MnP-type nickel monosilicide (Pnma, orthorhombic) / PET-OMat-S (machine-learned potential) / volume: 12.1 Å³/atom; vs observed: volume 12.09 Å³/atom (diffraction)
rhombohedral germanium monoselenide, two-dimensional crystal, 1 monolayer / optB88-vdW / calculated band gap: 2.45 eV; vs observed: GeSe (Pnma): band gap 1.26 eV (nanostructure, 4 layers, diffuse reflectance)
TiMo$_{3}$N$_{2}$ (Imm2, orthorhombic), (010) facet, thickness t = 8.4 Å / MACE-MPA-0 (machine-learned potential) / surface energy: 2.00 J/m2
Na$_{2}$LiSbO$_{4}$ (P-6m2, hexagonal), neutral Li antisite on the Na site, (0001) biaxial strain ε = -1% (indexed on the ordered crystal's axes), 32 atoms per cell / PBEsol / mean outward shift of the defect site's first shell of neighbours: -0.175 Å / largest shift of a host atom: 0.218 Å
Mo$_{7}$CrN$_{8}$ (Cm, monoclinic), F substitutional on N (site 5 of 6), 1 out of 16 / r2SCAN / density of states within about 0.4 eV of the Fermi level: 0.361 states/eV per atom / spin polarisation near the Fermi level: 0.67 % / net spin moment of the cell: 2.05 μB / largest spin moment on one atom: 1.929 μB
HfNbN2 (P-3m1) / LDA (remark: without LO-TO splitting) / top optical phonon: 677 cm-1
Bi$_{7}$Si (Pm-3m, cubic) / r2SCAN (remark: doubtful: the cell and its end members may not have kept one structure) / energy of mixing from Si and Bi in the Pm-3m structure: 133.0 meV/atom
Al2InGa2P3As2 (Cm), (010) surface, 4.0 Å film / PBE / surface energy: 0.53 J/m2